Benchmark for HoTl (Pm-3m)

Volume: calculated: DFT-PBE 27.09 Å³/atom; DFT-r2SCAN 26.36 Å³/atom | measured: 26.05 Å³/atom (diffraction)